When Si0.5Ge0.5 (alloy, amorphous) is measured, the optical gap is 1.45 eV (film, hydrogenated a-Si,Ge:H, about 50 at.% Ge, glow discharge, Tauc plot). When zinc blende SiGe ((001)-plane biaxial strain: +1%) is calculated with GW (G0W0 from PBEsol), the calculated energy band gap is 0.81 eV.
We ran PET-OMAD-S (machine-learned potential) on C2 N1 Ta1 Zr2 (space group P3m1, #156) and found that its B_0 is 244 GPa.
We ran RPBE on hexagonal PdTe ((0001)-plane biaxial strain: +0.75%) and found that its D(E) averaged from about 0.2 eV below to about 0.2 eV above E_F is 0.492 states/eV per atom and its average band velocity magnitude at E_F is 6.071 10⁵ m/s.
When Si (Fd-3m) is measured, the volume is 20.02 Å³/atom (diffraction). We ran PET-OMat-S (machine-learned potential) on hexagonal diamond Si (space group P6_3/mmc, #194) and found that its V/N is 20.4 Å³/atom.
When Ir3 Nb1 (space group Pm-3m, #221) is calculated with revPBE (remark: without LO-TO splitting), the highest Γ-point phonon frequency is 162 cm^-1.
When zinc blende AlP (space group F-43m, #216) (uniaxially strained by +1% along [111]) is calculated with PET-OMAD-S (machine-learned potential), the V/N is 20.6 Å³/atom.
Measurements on AlN (P63mc) find a volume of 10.43 Å³/atom (diffraction). We ran GGA-PBEsol on wurtzite AlN (space group P6_3mc, #186) and found that its V/N is 10.5 Å³/atom.
When N4 Ti1 Zr3 (space group Pm-3m, #221) is calculated with PET-OMAD-S (machine-learned potential), the enthalpy of formation is -1.92 eV/atom.